Computed values

With r2SCAN+rVV10, we obtain for C18H14FNO2 (P-1) an E_f of -0.17 eV atom⁻¹.
With r2SCAN + SOC, we obtain for C26H36B10O8 (P-1) a r²SCAN bandgap including SOC of 3.68 eV.
With r2SCAN+rVV10, we obtain for Zn5In2Te8 (I-4m2) an ab-plane effective electron mass of 0.18 mₑ and an electron mass parallel to the c-axis of 0.19 mₑ.
Calculations on Sr2Pt7AlP3 (I-4m2) with DFT (r2SCAN) yield a Pt 5d electron count per atom (filled states) of 9.0, a centre of gravity of the occupied Pt 5d states with respect to the Fermi energy of -3.79 eV, an Al 3p electron count per atom (filled states) of 2.1, a centre of gravity of the occupied Al 3p states with respect to the Fermi energy of -5.02 eV, a P 3p electron count per atom (filled states) of 3.8 and a centre of gravity of the occupied P 3p states with respect to the Fermi energy of -4.63 eV.
With DFT (r2SCAN), we obtain for LaYS2F2 (P4mm) a La 5d electron count per atom (filled states) of 1.5, an occupied La 5d band centre relative to the VBM of -3.65 eV, a La 4f electron count per atom (filled states) of 0.2, an occupied La 4f band centre relative to the VBM of -2.34 eV, an Y 4d electron count per atom (filled states) of 1.4 and an occupied Y 4d band centre relative to the VBM of -3.54 eV.
Calculations on CsK2Na3Cl6 (C2/m) with r2SCAN+rVV10 yield an energy offset between the first and second valence bands of 0.02 eV.
With r2SCAN + SOC, we obtain for FeRh6Ir (P4/mmm) a magnetocrystalline anisotropy K of -0.96 MJ/m³ and a magnetocrystalline anisotropy (MCA) of -0.66 meV per magnetic atom.
With DFT (r2SCAN), we obtain for Mg4GaBi2 (P1) a ⟨V_Bader⟩(Mg) of 8.4 Å³, a ⟨V_Bader⟩(Ga) of 42.5 Å³ and a ⟨V_Bader⟩(Bi) of 48.1 Å³.
With DFT (r2SCAN), we obtain for Mg4RhGe (C2/c) an EFG tensor eigenvalue Vzz for Rh of -16.0 ×10²¹ V/m², an EFG asymmetry parameter η at the Rh site of 0.20, an EFG tensor eigenvalue Vzz for Ge of 5.37 ×10²¹ V/m², an EFG asymmetry parameter η at the Ge site of 0.36, an abs(CQ) for Ge of 25.4 MHz and a highest Ge NQR frequency of 4.20 MHz.
Calculations on the 119Sn Mössbauer spectrum of V12Sn3Ge (Pmmm) with DFT (r2SCAN) yield a site-averaged isomer shift δIS (CaSnO3 or SnO2 reference) of 1.44 mm/s.
With DFT (r2SCAN), we obtain for TiW2B2 (P4/mbm) a L* value of 80, a CIELAB a* (+ red, − green) of -2, a CIELAB b* (+ yellow, − blue) of 4 and a C* of 5.
With DFT (r2SCAN), we obtain for Zr3Co2Zn (P4/mmm) a ⟨V_Bader⟩(Zr) of 15.2 Å³, a ⟨V_Bader⟩(Co) of 18.9 Å³ and a ⟨V_Bader⟩(Zn) of 19.5 Å³.
Calculations on MnCoPt2 (P4/mmm) with DFT (r2SCAN) yield an unscreened Drude plasma energy of 4.83 eV, a −ε′/ε″ (633 nm) of 0.02, an absorptance averaged over the solar spectrum in the opaque limit of 37 %, a light transmittance τv of a 10 nm layer of 14 % and a mean imaginary dielectric constant ε₂ due to interband transitions at wavelengths of 800 to 2500 nm of 34.
With DFT (r2SCAN), we obtain for YbZn2 (Imma) an Yb 5d electron count per atom (filled states) of 2.6, a centre of gravity of the occupied Yb 5d states with respect to the Fermi energy of -2.62 eV, an Yb 4f electron count per atom (filled states) of 13.7, a centre of gravity of the occupied Yb 4f states with respect to the Fermi energy of -0.37 eV, a Zn 3d electron count per atom (filled states) of 9.9 and a centre of gravity of the occupied Zn 3d states with respect to the Fermi energy of -7.38 eV.
Experiment gives C6H17Cl2N3O5Pt (P-1) a volume of 9.90 Å³/atom (100 K, diffraction). Calculations on C6H17Cl2N3O5Pt (P-1) with r2SCAN+rVV10 yield a cell volume per atom of 9.5 Å3/atom.
Calculations on Eu2ScMoO6 (P2_1/c) with r2SCAN+U yield a cell volume per atom of 12.8 Å3/atom.
Measurements on Sr2CuWO6 (I4/m) find an ordered moment of 0.57 μB (for Cu, 3 K, high-flux neutron powder diffraction). With DFT (r2SCAN), we obtain for Sr2CuWO6 (I4/m) a largest spin magnetic moment in an atom-centered sphere of 0.68 μ_B.
With DFT (r2SCAN), we obtain for LaFe2B6 (Immm) a resistivity–mean free path product along the worst axis of 32.9 ×10⁻¹⁶ Ω m².
With r2SCAN+U, we obtain for HgCrNpO6 (C2/c) a net magnetic moment μ of 0.33 μ_B/atom.
Calculations on Ag2CuAsSe4 (I-4) with hybrid DFT (HSE06) yield a calculated E_gap of 0.41 eV.
With DFT (r2SCAN), we obtain for Zn2PdF8 (C2/m) an electron DOS effective mass of 8.8 mₑ, an effective density of states for electrons at room temperature of 6.5e+20 cm⁻³, an energy offset of the second conduction band from the first of 0.13 eV, a hole effective mass of 3.9 mₑ, a hole density-of-states effective mass of 4.3 mₑ and an effective density of states for holes at room temperature of 2.2e+20 cm⁻³.
With DFT (r2SCAN), we obtain for GdFeSb3 (Pbcm) a net magnetic moment μ of 0.00 μ_B/atom.
Calculations on Zr3Pd4P4 (Immm) with DFT (r2SCAN) yield a resistivity–mean free path product along the worst axis of 40.0 ×10⁻¹⁶ Ω m².
With DFT (r2SCAN), we obtain for Pd3Ga2S2 (R-3m) a S 3p electron count per atom (filled states) of 4.4 and a centre of gravity of the occupied S 3p states with respect to the Fermi energy of -4.19 eV.
Calculations on Cu3Nb2O8 (P-1) with DFT (r2SCAN) yield an EFG tensor eigenvalue Vzz for Nb of 8.55 ×10²¹ V/m², an EFG asymmetry parameter η at the Nb site of 0.40, an abs(CQ) for Nb of 66.1 MHz and a highest Nb NQR frequency of 10.9 MHz.
With r2SCAN+rVV10, we obtain for Sr2Pd2Bi3 (Cmcm) an imaginary part of the interband dielectric function at 0.5 eV of 41, an imaginary part of the interband dielectric function at 0.75 eV of 42, an imaginary part of the interband dielectric function at 1 eV of 30, an imaginary part of the interband dielectric function at 1.25 eV of 30, an imaginary part of the interband dielectric function at 1.5 eV of 27 and an imaginary part of the interband dielectric function at 2 eV of 13.
With DFT (r2SCAN), we obtain for Hf2TiZn (P4/mmm) an abs(CQ) for Ti of 17.6 MHz, a highest Ti NQR frequency of 3.78 MHz, an EFG tensor eigenvalue Vzz for Zn of -1.64 ×10²¹ V/m², an EFG asymmetry parameter η at the Zn site of 0.00, an abs(CQ) for Zn of 4.85 MHz and a highest Zn NQR frequency of 1.46 MHz.
Calculations on ZnCrSnS4 (Imma) with DFT (r2SCAN) yield a ⟨V_Bader⟩(Zn) of 14.2 Å³, a ⟨V_Bader⟩(Cr) of 10.1 Å³, a ⟨V_Bader⟩(Sn) of 16.0 Å³ and a ⟨V_Bader⟩(S) of 24.9 Å³.
Calculations on LaCuIn (P-62m) with DFT (r2SCAN) yield an EFG tensor eigenvalue Vzz for La of 5.03 ×10²¹ V/m², an EFG asymmetry parameter η at the La site of 0.43, an abs(CQ) for La of 25.1 MHz, a highest La NQR frequency of 5.27 MHz, an EFG tensor eigenvalue Vzz for In of 6.16 ×10²¹ V/m² and an EFG asymmetry parameter η at the In site of 0.19.
With DFT (r2SCAN), we obtain for Sr2PdO3 (Immm) a B/G of 1.74, a speed of longitudinal sound waves of 5.66 km s⁻¹, a shear wave velocity of 3.23 km s⁻¹, an average sound speed v_avg of 3.59 km s⁻¹, a Debye temperature (ΘD) of 432 K and a κ_min of 1.1 W/m-K.
Calculations on TaCr (P6_3/mmc) with DFT (r2SCAN) yield a resistivity–mean free path product along the worst axis of 22.9 ×10⁻¹⁶ Ω m² and a transport spin polarisation of 0.0 %.
Calculations on RbAcSe2 (R-3m) with r2SCAN+rVV10 yield an ab-plane effective electron mass of 0.53 mₑ and an electron mass parallel to the c-axis of 0.62 mₑ.